Calculated properties

Within r²SCAN, SrB₂O₄ (Pbcn) (remark: without LO-TO splitting) is found to have a highest phonon wavenumber at q = 0 (without LO–TO splitting) of 1587 1/cm.

Within r²SCAN0, cesium hafnium fluoride (Cs₂HfF₆) (P3̄m1) (remark: without LO-TO splitting) is found to have a highest phonon wavenumber at q = 0 (without LO–TO splitting) of 595 1/cm.

lithium aluminum titanium oxide (LiAlTiO₄) (P2₁2₁2₁) was studied in r²SCANh (remark: without LO-TO splitting), where its highest phonon wavenumber at q = 0 (without LO–TO splitting) equals 868 1/cm.

Within r²SCAN+U, titanium vanadium oxide (TiVO₄) (P4̄2₁m) (remark: without LO-TO splitting) is found to have a highest phonon wavenumber at q = 0 (without LO–TO splitting) of 814 1/cm.

Within r²SCAN, Zn₂SiO₄ (Pmn2₁) (remark: without LO-TO splitting) is found to have a highest phonon wavenumber at q = 0 (without LO–TO splitting) of 950 1/cm.

calcium niobium oxide (Ca₂Nb₂O₇) (Pna2₁) was studied in r²SCAN (remark: without LO-TO splitting), where its highest phonon wavenumber at q = 0 (without LO–TO splitting) equals 925 1/cm.

Within HSE06+D3, copper cadmium gallium telluride (CuCd₂GaTe₄) (I4̄2m) (remark: without LO-TO splitting) is found to have a highest phonon wavenumber at q = 0 (without LO–TO splitting) of 212 1/cm.

Within r²SCAN, beryllium aluminum hafnium nitride (BeAl₂HfN₄) (Pc) (remark: without LO-TO splitting) is found to have a highest phonon wavenumber at q = 0 (without LO–TO splitting) of 829 1/cm.

Within r²SCAN+U, copper beryllium oxide (CuBe₄O₅) (P4₂/mmc) (remark: without LO-TO splitting) is found to have a highest phonon wavenumber at q = 0 (without LO–TO splitting) of 1065 1/cm.

Within r²SCAN+D4, ZrO(SeO₃) (P2₁2₁2₁) (remark: without LO-TO splitting) is found to have a highest phonon wavenumber at q = 0 (without LO–TO splitting) of 880 1/cm.

potassium lithium hafnium oxide (KLiHfO₃) (Cmcm) was studied in r²SCANh (remark: without LO-TO splitting), where its highest phonon wavenumber at q = 0 (without LO–TO splitting) equals 737 1/cm.

Within r²SCAN, lead lanthanum titanium oxide (PbLa₄Ti₄O₁₅) (P3̄c1) (remark: without LO-TO splitting) is found to have a highest phonon wavenumber at q = 0 (without LO–TO splitting) of 769 1/cm.

Within r²SCANh, titanium tantalum oxide (Ti₄Ta₂O₁₃) (Ima2) (remark: without LO-TO splitting) is found to have a highest phonon wavenumber at q = 0 (without LO–TO splitting) of 856 1/cm.

Ba₂AgBiTi₄O₁₂ (Amm2) was studied in r²SCANh (remark: without LO-TO splitting), where its highest phonon wavenumber at q = 0 (without LO–TO splitting) equals 841 1/cm.

Within r²SCAN, Bi₃S₄Cl (R3m) (remark: without LO-TO splitting) is found to have a highest phonon wavenumber at q = 0 (without LO–TO splitting) of 266 1/cm.

Within HSE06, lithium titanium oxide (Li₂TiO₃) (C2/c) (remark: without LO-TO splitting) is found to have a highest phonon wavenumber at q = 0 (without LO–TO splitting) of 740 1/cm.

Within r²SCANh, sillenite Bi₁₂SiO₂₀ (remark: without LO-TO splitting) is found to have a highest phonon wavenumber at q = 0 (without LO–TO splitting) of 848 1/cm. When Bi12SiO20 (I23) is measured, the highest zone-centre phonon is 827 cm⁻¹ (single crystal, low-temperature Raman scattering).

sodium holmium fluoride (NaHoF₄) (I4₁/a) was studied in r²SCAN0 (remark: without LO-TO splitting), where its highest phonon wavenumber at q = 0 (without LO–TO splitting) equals 491 1/cm.

Within r²SCAN, tungsten manganese phosphide (WMn₂P₁₂) (C2/c) (remark: without LO-TO splitting) is found to have a highest phonon wavenumber at q = 0 (without LO–TO splitting) of 532 1/cm.

wurtsalt ZnZrN2 (P3m1) was studied in r²SCANh (remark: without LO-TO splitting), where its highest phonon wavenumber at q = 0 (without LO–TO splitting) equals 699 1/cm.

Within r²SCAN, Bi2O3 (I-43m) (remark: without LO-TO splitting) is found to have a highest phonon wavenumber at q = 0 (without LO–TO splitting) of 652 1/cm.

Within r²SCAN, CaAlO(BO₃) (Pccn) (remark: without LO-TO splitting) is found to have a highest phonon wavenumber at q = 0 (without LO–TO splitting) of 1400 1/cm.

GaVO4 (C2/m) was studied in r²SCANh (remark: without LO-TO splitting), where its highest phonon wavenumber at q = 0 (without LO–TO splitting) equals 991 1/cm.

Within r²SCAN, lanthanum tantalum oxide (LaTaO₄) (P2/c) (remark: without LO-TO splitting) is found to have a highest phonon wavenumber at q = 0 (without LO–TO splitting) of 793 1/cm. Measurements on LaTaO4 (P21/c) find a highest zone-centre phonon of 832 cm⁻¹ (polycrystal, 97.5% dense, infrared reflectivity fit).